According to PBEsol, AgMn2GaTe4 [I-42m] (remark: without LO-TO splitting) has an ω_max(Γ) of 204 cm^-1.
According to r2SCAN, BaAuIn3 [I4mm] (-2% biaxial strain in the (110) plane) (remark: without LO-TO splitting) has an ω_max(Γ) of 154 cm^-1.
At the r2SCAN level, FrNaCuPo2 [I-4m2] (remark: without LO-TO splitting) shows an ω_max(Γ) of 220 cm^-1.
According to PET-OMAD-S (machine-learned potential), ScOF [Pnma] (remark: without LO-TO splitting) has an ω_max(Γ) of 635 cm^-1.
At the PBEsol level, BeHg4SSe4 [R3m] (remark: without LO-TO splitting) shows an ω_max(Γ) of 515 cm^-1.
At the MACE-MPA-0 (machine-learned potential) level, Ga4B2As3Sb3 [P3m1] (remark: without LO-TO splitting) shows an ω_max(Γ) of 438 cm^-1.
At the r2SCAN level, LiMgH3 [R3c] (remark: without LO-TO splitting) shows an ω_max(Γ) of 1430 cm^-1.
At the PBEsol level, ZrVSn [I4/mmm] (remark: without LO-TO splitting) shows an ω_max(Γ) of 268 cm^-1.
According to PBEsol, MgHf2Pd3 [P4/mmm] (remark: without LO-TO splitting) has an ω_max(Γ) of 265 cm^-1.
In the lab, CdP2 (P43212) shows a highest zone-centre phonon of 465.7 cm⁻¹ (single crystal, infrared reflectance). At the PBEsol level, orthorhombic CdP2 (remark: without LO-TO splitting) shows an ω_max(Γ) of 459 cm^-1.
At the r²SCAN+D3(BJ)-ATM level, CaO2 [Pna21] (-1% biaxial strain in the (001) plane) (remark: without LO-TO splitting) shows an ω_max(Γ) of 894 cm^-1.
According to HSE06, Cs2TlInCl4 [P2/m] (remark: without LO-TO splitting) has an ω_max(Γ) of 137 cm^-1.
According to HSE06, Mg4NiRh [Cmmm] (remark: without LO-TO splitting) has an ω_max(Γ) of 314 cm^-1.
According to PET-OMAD-S (machine-learned potential), LaScPt2Zn [I-4m2] (-3% biaxial strain in the (001) plane) (remark: without LO-TO splitting) has an ω_max(Γ) of 247 cm^-1.
According to HSE06, Fr2KBiH2F4 [I4/mmm] (remark: without LO-TO splitting) has an ω_max(Γ) of 1232 cm^-1.
At the LDA level, TaNb3C4 [Pm-3m] (remark: without LO-TO splitting) shows an ω_max(Γ) of 611 cm^-1.
According to r2SCAN, ZrNbMo4 [P-3m1] (remark: without LO-TO splitting) has an ω_max(Γ) of 265 cm^-1.
At the r2SCAN level, CaCd2ZnTe4 [R3m] (remark: without LO-TO splitting) shows an ω_max(Γ) of 223 cm^-1.
At the PET-MAD-S 1.6+D3(BJ) (machine-learned potential) level, ScBiSb2Se2Te4 [Pm] (+0.5% biaxial strain in the (010) plane) (remark: without LO-TO splitting) shows an ω_max(Γ) of 227 cm^-1.
According to r2SCAN, BiScS3 [P21/m] (remark: without LO-TO splitting) has an ω_max(Γ) of 345 cm^-1.
At the HSE06 level, Nb5Mo3 [P4/mmm] (at 3 GPa) (remark: without LO-TO splitting) shows an ω_max(Γ) of 263 cm^-1.
According to SevenNet-l3i5 (machine-learned potential), TaMoRu4Pt2 [I4/mmm] (remark: without LO-TO splitting) has an ω_max(Γ) of 207 cm^-1.
At the PBEsol level, AlSiCN [P3m1] (at 8 GPa) (remark: without LO-TO splitting) shows an ω_max(Γ) of 828 cm^-1.
At the PET-OMAD-S (machine-learned potential) level, YNbN2 [P63/mmc] (+4.5% biaxial strain in the (0001) plane, other dimensions held) (remark: without LO-TO splitting) shows an ω_max(Γ) of 586 cm^-1.
According to PBEsol, GaAl2NP2 [Cm] (remark: without LO-TO splitting) has an ω_max(Γ) of 631 cm^-1.
According to PBEsol, Ba2Ca3Ge [R-3m] (remark: without LO-TO splitting) has an ω_max(Γ) of 216 cm^-1.
At the PBEsol level, CdZn2Se3 [Imm2] (at 1 GPa) (remark: without LO-TO splitting) shows an ω_max(Γ) of 226 cm^-1.
At the HSE06 level, TaNbWMo [P4mm] (remark: without LO-TO splitting) shows an ω_max(Γ) of 266 cm^-1.
According to r2SCAN, InGaAsBi [P3m1] (remark: without LO-TO splitting) has an ω_max(Γ) of 234 cm^-1.
According to PBEsol, HfZrPb [P4/nmm] (on the lattice of HfZrSn) (remark: without LO-TO splitting) has an ω_max(Γ) of 191 cm^-1.
At the r²SCAN+D3(BJ) level, LaHI2 [R3m] (remark: without LO-TO splitting) shows an ω_max(Γ) of 872 cm^-1.
At the r2SCAN level, Be2SnSiP4 [I-4] (remark: without LO-TO splitting) shows an ω_max(Γ) of 598 cm^-1.